Computed values

Crystal & Symmetry & Case & Method & Remark & Work function [eV] & expt. \\
\hline
AsNbS₄ & Cm & nanosheet, N = 2 layers & DFT (LDA) & doubtful & 6.04 & - \\
fluorite-type CoSi₂ & Fm3̄m & (110) face, 7.5-Å-thick slab & DFT-PBE & - & 4.79 & CoSi2 (Fm-3m): work function = 4.62 eV (polycrystal) \\
Ta₂NbSi₆ & C222 & (001) face, 6.6-Å-thick slab & rev-vdW-DF2 & - & 4.55 & - \\
RhNiAl2 & P4/mmm & (110) surface, 6.2 Å film & DFT-PBEsol & - & 4.82 & - \\
GaSb & I4̄m2 & (100) face, 13.6-Å-thick slab & DFT (LDA) & - & 4.38 & GaSb (F-43m): work function = 4 eV (single crystal, (100) face, p-type) \\
NaBi & - & (110)-oriented film, parent-cubic {100} orientation, thickness of about 7 Å, with replacement of the outermost sodium by rubidium & DFT-PBE & - & 2.24 & - \\
Ba₂N & R3̄m & (101̄1) face, 16.8-Å-thick slab & r2SCAN+D3(BJ) & - & 2.08 & - \\
ordered W₀.₅Mo₀.₅Si₂ & P4/mmm & (110) face, 9.0-Å-thick slab & optB88-vdW & - & 4.56 & - \\
HfWNi4 & - & (100) film, about 8 Å thick ({001} on the underlying tetragonal axes), with Pt for the outermost Ni & WC & - & 5.17 & - \\
TiVSi4 & F222 & (110) surface, 4.1 Å film & revPBE & - & 3.83 & - \\
SnPbSi4Ge6 & Cm & (010) surface, 12.2 Å film & DFT-PBEsol & - & 4.71 & - \\
V2AlC MAX phase & P63/mmc & (11-20) surface, 5.8 Å film & SCAN & - & 3.99 & - \\
ordered ZrS₁.₅Te₀.₃₇₅Se₀.₁₂₅ & - & nanosheet & DFT-PBE & doubtful & 5.12 & - \\
LaCuSb₂ & P4/nmm & (100) face, 6.5-Å-thick slab & DFT-PBEsol & - & 4.04 & - \\
LaCoSi & P4/nmm & (100) face, 10.0-Å-thick slab & DFT-PBEsol & - & 2.99 & LaCoSi (P4/nmm): work function = 2.7 eV \\
Ru & - & (0001)-oriented film, ~8 Å thick, outermost Ru replaced by Fe & vdW-DF & - & 4.23 & - \\
Sc₃Al & P6₃/mmc & (0001) face, 5.0-Å-thick slab & DFT (r2SCAN) & - & 3.82 & - \\
TiCrC2 & R-3m & (11-20) surface, 4.4 Å film & DFT (LDA) & doubtful & 4.60 & - \\
D03 Fe₃Si & - & (110) face, 7.9-Å-thick slab & DFT-PBE & - & 4.75 & - \\
MnFeGe₄ & - & (100)-oriented film, ~9 Å thick, outermost Ge replaced by Sn & DFT-PBE & - & 4.22 & - \\
CsCl-type LiHg & - & (110) face, 9.2-Å-thick slab & DFT (LDA) & - & 3.85 & - \\
Tl & Im3̄m & (111) face, 16.1-Å-thick slab & RPBE & - & 3.34 & Tl (β, Im-3m): work function = 3.78 eV (polycrystal, 533 K, photoemission) \\
SnSi₂ & I4₁/amd & (110) face, 8.7-Å-thick slab & DFT-PBE & - & 4.62 & - \\
Fe₅Co₄Ni & P4/mmm & (110) face, 4.0-Å-thick slab & WC & - & 4.57 & - \\
Sb & - & (0001)-oriented film, slab thickness of about 7 Å & DFT-PBEsol & doubtful & 4.32 & - \\
ZrNiSi2 & Pmn21 & (100) surface, 7.7 Å film & DFT-PBEsol & - & 4.09 & - \\
CoCuAl2 & P4/mmm & (110) surface, 10.1 Å film & DFT (LDA) & doubtful & 4.98 & - \\
TaWS₄ & - & Cl incorporated on the S sublattice (Cl_S) (next to 1 Ta and 2 W) in a sheet, doped with 12.5% chlorine & DFT-PBE & doubtful & 5.64 & - \\
TaSiC₂ & P3m1 & (112̄0) face, 4.8-Å-thick slab & DFT-PBE & - & 4.14 & - \\
ordered W₀.₅Mo₀.₅Ge₀.₅Si₁.₅ & P4mm & (110) face, 6.8-Å-thick slab & DFT-PBEsol & - & 4.40 & - \\
B27 TiSi & - & (010) face, 7.3-Å-thick slab & DFT-PBEsol & - & 4.01 & - \\
NbV & Cmmm & (100) face, 8.0-Å-thick slab & DFT-PBE & - & 3.59 & - \\